First-principles data

* cubic WRu₃ in Pm-3m, #221: r2SCAN+SOC atomic volume 14.1 Å³/atom
* MgZn2S2Te in Imm2: PET-MAD-S 1.6 (machine-learned potential) atomic volume 23.5 Å³/atom
* orthorhombic Mo₃Cu in Immm, #71: LDA atomic volume 14.3 Å³/atom
* In2Al4P3As3 in P3m1: r²SCAN atomic volume 23.4 Å³/atom
* orthorhombic GaAlBAs₃ in Imm2, #44: HSE06 atomic volume 19.6 Å³/atom
* CsRb3AuICl2 in Pm: HSE06 atomic volume 44.3 Å³/atom
* trigonal Pt₉Al₂Ga in P-3m1, #164: r²SCAN atomic volume 14.8 Å³/atom
* lithium niobate-type zinc metagermanate: r²SCAN atomic volume 9.5 Å³/atom
* Zn4SSe3 in P3m1, at 3 GPa: PBEsol atomic volume 20.7 Å³/atom
* orthorhombic TaAlPt₃ in Cmcm, #63: r²SCAN atomic volume 15.7 Å³/atom
* orthorhombic ZrNbN₂ in Pmmn, #59: LDA atomic volume 10.8 Å³/atom
* YAlSn in P-6m2: PET-OMat-S (machine-learned potential) atomic volume 24.0 Å³/atom
* β-Sn in I41/amd, +1.5% uniaxial strain along [110]: GFN1-xTB (tight binding) atomic volume 22.3 Å³/atom [measured: unstrained Sn (I41/amd): volume = 27.05 Å³/atom (diffraction)]
* cubic CeAg₂Ga in Fm-3m, #225: PBEsol+D3 atomic volume 19.7 Å³/atom
* trigonal GeS (germanium monosulfide) in P3m1, #156: r2SCAN+rVV10 atomic volume 23.6 Å³/atom [measured: GeS (Pnma): volume = 20.54 Å³/atom (diffraction)]
* monoclinic Sn₂Zn₂Se₃Te in C2, #5: vdW-DF (remark: doubtful: it relaxed to a cell whose proportions differ from the given one's by over 8%) atomic volume 31.2 Å³/atom